First-principles data

compound	symmetry	system	measured	method	remark	highest zone-center phonon [cm-1]
CsOsF6	R-3	+3% uniaxial strain along [1-100]	-	PBEsol	without LO-TO splitting	661
rutile SnO2	P42/mnm	+3.6% biaxial strain in the (110) plane	unstrained SnO2 (rutile (cassiterite), P42/mnm): highest zone-centre phonon 773 cm⁻¹ (Raman)	r2SCAN	without LO-TO splitting	721
In2AuAg	P4/mmm, No. 123	at 10 GPa	-	MACE-MPA-0 (machine-learned potential)	without LO-TO splitting	176
In4GeO8	C2/m, No. 12	-	-	MACE-MPA-0 (machine-learned potential)	without LO-TO splitting	671
ZnAgAl	P-6m2, No. 187	-	-	r2SCAN	without LO-TO splitting	187
CuNO3	R-3c	-	-	HSEsol	without LO-TO splitting	1405
La6Sn3O2	I4/mmm	-	-	r2SCAN	without LO-TO splitting	286
MoVF6	R-3, No. 148	uniaxially strained by +2.25% along [11-20], zero transverse strain	-	PBEsol	without LO-TO splitting	506
ordered Mo0.25W0.75	Immm, No. 71	with the lattice vectors of TaW3	-	HSE06	without LO-TO splitting	253
ThSrBr6	R-3, No. 148	with the lattice vectors of SrThCl6	-	r2SCAN	without LO-TO splitting	201
SrBaSi	F-43m, No. 216	-	-	vdW-DF2	without LO-TO splitting	158
Al3Ga2Sb2As3	Cm	+1% biaxial strain in the (001) plane, other dimensions held	-	PBEsol	without LO-TO splitting	341